With r²SCAN+rVV10, we obtain for CsCu3ZrS4 (C2221) a computed E_gap of 1.96 eV.

Calculations on RuRh2AgZn4 (I4/mmm) with r²SCAN yield a computed E_gap of 0.00 eV.

With DD-r²SCANH with spin-orbit coupling, we obtain for SrSiO3 (Pna21) a computed E_gap of 8.60 eV.

With HSE, we obtain for Ca2NI (R-3m) a computed E_gap of 3.34 eV.

With HSE, we obtain for ordered GeSe0.5S0.5 (Pm) a computed E_gap of 0.68 eV. Experimentally, GeSe0.5S0.5 (alloy, Pnma) has a band gap of 1.38 eV (polarised absorption and photoreflectance).

Calculations on TaO2F (P4/mmm) with HSE yield a computed E_gap of 3.06 eV. In experiments on TaO2F (perovskite-type with empty A site, Pm-3m), the band gap is 4.1 eV (powder, diffuse reflectance).

Calculations on MgMn4O8 (Cm) with r²SCAN yield a computed E_gap of 0.98 eV.

Calculations on AlPO4 (Fddd) with an optimally tuned hybrid yield a computed E_gap of 10.68 eV. As measured, AlPO4 (phase not stated) has an optical gap of 8.1 eV.

Calculations on Cu2SiS3 (Cmc21) with HSEsol yield a computed E_gap of 2.43 eV. When Cu2SiS3 (Cc) is measured, the band gap is 2.56 eV (powder).

With HSE, we obtain for Sr2CaSnS4 (Pmn21) a computed E_gap of 1.37 eV.

Calculations on RaSbI (Pnma) with vdW-DF3-opt2 yield a computed E_gap of 0.53 eV.

Calculations on TlS (Immm) with HSE yield a computed E_gap of 1.39 eV. In experiments on TlS (I4/mcm), the band gap is 0.9 eV.

Calculations on LuRhPdSn (F-43m) with r²SCAN yield a computed E_gap of 0.00 eV.

Calculations on NaLiAg2S2 (P-4m2) with HSE yield a computed E_gap of 1.42 eV.

With HSE, we obtain for Pb2Bi2Se5 (P-3m1) a computed E_gap of 0.92 eV.

With HSE, we obtain for CsBaBi (P4/nmm) a computed E_gap of 1.16 eV.

With HSE, we obtain for MnGaSb2O6 (P-1) a computed E_gap of 2.95 eV.

Calculations on InGaCm2O6 (P21/c) with r²SCAN yield a computed E_gap of 3.02 eV.

Calculations on LuAlO3 (Pnma) with r²SCAN+D3 yield a computed E_gap of 6.86 eV.

With r²SCAN+U+rVV10, we obtain for NiCrO3 (R3c) a computed E_gap of 0.00 eV.

With r²SCAN+U, we obtain for NaCrF3 (C2/c) a computed E_gap of 1.63 eV.

With r²SCAN, we obtain for LiMnCrF6 (R3) a computed E_gap of 3.18 eV.

Calculations on Li3Cu5GaGe3 (Imm2) with r²SCAN yield a computed E_gap of 0.00 eV.

Calculations on KLaMgMoO6 (P21/m) with r²SCAN yield a computed E_gap of 2.52 eV.

With HSE, we obtain for Cu2PtBr6 (P-31m) a computed E_gap of 0.73 eV.

With r²SCAN, we obtain for YSeS (P21/c) a computed E_gap of 1.15 eV.

With HSE, we obtain for cubic antiperovskite Ca3PN a computed E_gap of 1.63 eV.

Calculations on Sr2HfGeO6 (Fm-3m) with HSE yield a computed E_gap of 6.43 eV.

With HSE, we obtain for CsHgBr2Cl (P4/mbm) a computed E_gap of 0.97 eV.

With GGA-PBE, we obtain for CsZn2F5 (Fdd2) a computed E_gap of 3.52 eV.

Calculations on SrCm2O4 (Cmcm) with HSE yield a computed E_gap of 3.69 eV.

Calculations on YWN3 (Ama2) with r²SCAN yield a computed E_gap of 1.91 eV.